| crystal | space group | system | expt. | theory | remark | result |
|---|---|---|---|---|---|---|
| tungsten disulfide | - | substitutional As impurity at the S site (AsS) in a sheet, doped with 4.17% arsenic | - | PBE | - | electron work function 5.7 eV |
| ordered Ga0.5Al1.5O3 | R-3 | (11-20) face, 4.9-Å-thick slab | - | HSE06 | - | electron affinity (EA) 3.4 eV |
| Si2CGe | Cm | (010) face, 3.5-Å-thick slab | - | PBEsol | - | electron affinity (EA) 4.1 eV |
| TaMoS4 | - | substitutional Fe impurity at the Mo site (FeMo) in a sheet, doped with 25% iron | - | MS2 | doubtful | density of states N(E) averaged over approximately E_F ± 0.4 eV 0.268 states/eV per atom |
| ZrTiNbN3 | I4mm | substitutional vanadium impurity at the Ti site, 1-in-5 replacement | - | PBE | doubtful: it includes the strain energy of another functional's geometry | energy of substitution 1.6 eV |
| L10 iron platinum | - | (110) face, 5.7-Å-thick slab | - | PBEsol | doubtful: the k-mesh, or the interpolation on it, may be too coarse | density of states N(E) averaged over approximately E_F ± 0.2 eV 1.015 states/eV per atom; spin polarization near the Fermi level -49.19 % |
| AgCuIn4 | I422 | - | - | PBE+D3(BJ) | - | density of states N(E) averaged over approximately E_F ± 0.2 eV 0.379 states/eV per atom |
| Al2O3 | R-3 | neutral O vacancy, 40-atom cell | undoped Al2O3 (phase not stated): band gap 8.8 eV | r²SCAN+rVV10 | - | calculated largest energy gap near the Fermi level 4.368 eV; calculated HOMO-LUMO gap 4.368 eV |
| PbSn4Te5 | I4/mmm | (110) surface, 6.4 Å film | - | PBEsol | - | ionization potential 4.1 eV |
| WTiO4 | Pmma | (100) face, 7.9-Å-thick slab | - | LDA | - | calculated E_g 0.0 eV |
| germanium carbide | - | neutral C antisite on the Ge site (CGe) in a sheet, 32 atoms/cell | - | HSE06+D3(BJ) | - | ionization potential 5.2 eV |
| TaNbAs2O10 | P4mm | - | - | PBE | - | mass per unit volume 5.171 g cm⁻³; mean nearest-neighbour distance 1.735 Å; a 6.794 Å; average bond length from Nb to its 5 closest atoms 1.949 Å; average bond length from Ta to its 5 closest atoms 1.969 Å |
| titanium aluminide | C2/m | substitutional Nb impurity at the Ti site (NbTi), 1-in-18 replacement | - | SevenNet-l3i5 (machine-learned potential) | - | energy of substitution 0.1 eV |
| GaVC2 | R3m | substitutional Nb impurity at the vanadium site (Nb_V), 1-in-7 replacement | - | PBEsol | doubtful | a 3.304 Å; c lattice constant 15.59 Å |
| MoAg | P21/m | (010) surface, 12.3 Å film | - | EAM (force field) | doubtful | surface energy γ 1.5 J/m^2 |
| WVO4 | Cmmm | - | - | PBE | without LO-TO splitting | highest Γ-point phonon frequency 675 cm⁻¹ |
| GaBAl2N2P2 | Pm | - | - | PET-OMAD-S (machine-learned potential) | - | volume 13 Å³ per atom |
| SbInSeTe2 | - | 2D slab | - | PBEsol | - | a 4.151 Å; separation of the outermost nuclei along the surface normal 6.740 Å |
| fluorite-type cobalt disilicide | - | (111) face, 12.3-Å-thick slab | - | r2SCAN | - | density of states N(E) averaged over approximately E_F ± 0.2 eV 0.496 states/eV per atom |
| zirconium diselenide | - | substitutional P impurity at the Se site (PSe) in a sheet, doped with 4.17% phosphorus | - | PBEsol | - | separation of the outermost nuclei along the surface normal 3.201 Å; doped-site bond distance d_avg, averaged over the 3 nearest neighbours 2.523 Å; ΔA_atom/A_atom -1.179 % |
| Ga2TeSe | R3m | sheet, 2 layers | GaTe0.5Se0.5 (alloy, monoclinic, C2/m): band gap 1.8 eV (nanostructure, photoluminescence) | HSE06@PBE | - | calculated E_g^dir 1.631 eV |
| AgAl | Pm | substitutional Zn impurity at the Al site (ZnAl) (site 2 of 4), 1-in-16 replacement | - | PBEsol | - | density of states N(E) averaged over approximately E_F ± 0.4 eV 0.296 states/eV per atom |
| ordered Si2.5Ge0.5C2 | Cm | neutral Ge antisite on the Si site (GeSi) (next to 3 C), 30 atoms/cell | - | r2SCAN | - | density of states N(E) averaged over approximately E_F ± 0.4 eV 0.080 states/eV per atom |
| InSnO3Br | Pmmm | - | - | PBEsol | - | density of states N(E) averaged over approximately E_F ± 0.4 eV 0.107 states/eV per atom |
| β-HgS | F-43m | (110) surface, 22.9 Å film | HgS (phase not stated): ionisation energy 5.9 eV (photoelectric threshold) | HSE06 | - | ionization potential 6.1 eV |
| TiSnS4 | P-3m1 | Cl substituting for S (next to 3 Ti), 1 in 16 | - | rSCAN | doubtful | cell spin magnetic moment 0.125 Bohr magnetons; largest on-site spin moment 0.040 Bohr magnetons |
| CuPt-ordered In0.5Ga0.5Sb | R3m | (11-20) face, 6.8-Å-thick slab | bulk In0.5Ga0.5Sb (alloy, F-43m): band gap 0.34 eV | PBE+D3 | - | calculated E_g 0.2 eV |
| WZ gallium arsenide | - | (11-20) face, 4.0-Å-thick slab | GaAs (F-43m): ionisation energy 5.5 eV (sum of gap and electron affinity) | PBE+D4 | - | ionization potential 5.3 eV |
| Ge2SiN4 | P2_1/m | (010) face, 7.6-Å-thick slab | - | HSE06@PBE | - | calculated E_g^dir 2.110 eV |
| CoPd3Si8 | Pmmm | - | - | LDA | doubtful: it includes the strain energy of another functional's geometry | formation energy per atom -0.4 eV per atom |
| cadmium metaarsenate | P-31m | (11-20) face, 7.3-Å-thick slab | - | PBEsol | - | calculated E_g^dir 1.606 eV |
| Si2GeSn | R3m | under -2.4% of biaxial strain in the (0001) plane | - | PBEsol | - | density of states N(E) averaged over approximately E_F ± 0.4 eV 0.146 states/eV per atom |